Th2FeAl4Ge2 in I4/mmm, no. 139 by DFT (r2SCAN) => ρ 7.16 g/cm3, energy relative to competing phases 4 meV atom⁻¹, cohesive energy Ec 4.81 eV atom⁻¹, electronic density of states at the Fermi level N(EF) 0.39 per eV per atom
Cr2ZrWO8 in P2, no. 3 by DFT (r2SCAN) => ρ 6.49 g/cm3, energy relative to competing phases 51 meV atom⁻¹, cohesive energy Ec 6.29 eV atom⁻¹
CaRhAs in Pnma, no. 62 by DFT (r2SCAN) => ρ 6.44 g/cm3, cohesive energy Ec 4.44 eV atom⁻¹, electronic density of states at the Fermi level N(EF) 0.44 per eV per atom
KAuF4 (potassium tetrafluoroaurate(III)) in I4/mcm, no. 140 by G0W0 from r2SCAN (with r2SCAN's spin-orbit coupling added) => computed spin-orbit-corrected G0W0 minimum direct gap 6.83 eV, computed energy difference between the lowest direct and fundamental quasiparticle gaps (G₀W₀ including spin–orbit coupling) 0.00 eV
Cs6Fe2O5 in C2/m, no. 12 by r2SCAN+rVV10 => V/N 25 Å³/atom
α-CsCl in Pm-3m by DD-r2SCANH with spin-orbit coupling => computed Eg 8.5 eV [lab value: band gap = 8.3 eV (CsCl type, mostly low-temperature values)]
FeSnF5 in I4, no. 79 by r2SCAN+U => magnetization M 0.0 Bohr magnetons per atom
NiMnSe3 in P21/c, no. 14 by r2SCAN+rVV10 => magnetization M 0.0 Bohr magnetons per atom
Rb2SbCl6 in P4/mmm, no. 123 by HSEsol => V/N 30 Å³/atom [lab value: Rb2SbCl6 (Fm-3m): volume = 28.96 Å³/atom (293 K, diffraction)]
TlSmTe2 in R-3m, no. 166 by hybrid DFT (HSE06) (remark: 4f levels left out) => computed minimum direct band gap 1.84 eV
Ni2SiS4 in P4/nmm, no. 129 by r2SCAN+rVV10 => ρ 3.22 g/cm3, energy relative to competing phases 205 meV atom⁻¹, cohesive energy Ec 4.27 eV atom⁻¹
Ca3Cu4Si2 in C2, no. 5 by DFT (r2SCAN) => ρ 4.35 g/cm3, energy relative to competing phases 37 meV atom⁻¹, cohesive energy Ec 3.77 eV atom⁻¹, electronic density of states at the Fermi level N(EF) 0.31 per eV per atom